Calculated properties

Ta8Nb2Si5 [C2/m] by r2SCAN+rVV10 (remark: doubtful: the cells may differ in a second way, such as a distortion that only some of them made, so their differences needn't come from the stated change) -> near-Fermi-level density of states (DOS, window half-width ≈ 0.4 eV) 0.408 states/eV per atom
tungsten trisulfide [No. 74] by PBE -> near-Fermi-level density of states (DOS, window half-width ≈ 0.4 eV) 0.532 states/eV per atom
HfIrO8Ru2 [No. 47] by r2SCAN -> near-Fermi-level density of states (DOS, window half-width ≈ 0.4 eV) 0.516 states/eV per atom
AlAs6B5 [No. 38] by LDA (remark: doubtful) -> near-Fermi-level density of states (DOS, window half-width ≈ 0.4 eV) 0.067 states/eV per atom
Mn3NSn [No. 166] by PBEsol -> near-Fermi-level density of states (DOS, window half-width ≈ 0.4 eV) 0.682 states/eV per atom, largest local spin magnetic moment μ_spin 2.692 μ_B [experiment: Mn3NSn (Pm-3m): ordered moment = 2.5 μB (powder, for Mn, 250 K, neutron diffraction)]
CrSb2 [Fdd2] by LAK -> near-Fermi-level density of states (DOS, window half-width ≈ 0.4 eV) 0.246 states/eV per atom, largest local spin magnetic moment μ_spin 3.157 μ_B [experiment: CrSb2 (marcasite, Pnnm): ordered moment = 1.94 μB (for Cr, neutron diffraction)]
C3Nb2Ta [No. 12], C2/m chemical order, 44% hetero-pairs by PBE -> near-Fermi-level density of states (DOS, window half-width ≈ 0.4 eV) 0.440 states/eV per atom
Co8Nb2TaTi [No. 160] by r2SCAN+rVV10 -> near-Fermi-level density of states (DOS, window half-width ≈ 0.4 eV) 1.351 states/eV per atom
CsNa2 [P63/mmc] by r2SCAN -> near-Fermi-level density of states (DOS, window half-width ≈ 0.4 eV) 0.560 states/eV per atom
Mo2Te8TiW [No. 25] by optB88-vdW -> near-Fermi-level density of states (DOS, window half-width ≈ 0.4 eV) 0.426 states/eV per atom
C7Si5 [P3m1] by PBEsol -> near-Fermi-level density of states (DOS, window half-width ≈ 0.4 eV) 0.160 states/eV per atom
Al3B3N4Sb2 [No. 38] by PBE+D3(BJ) (remark: doubtful) -> near-Fermi-level density of states (DOS, window half-width ≈ 0.4 eV) 0.224 states/eV per atom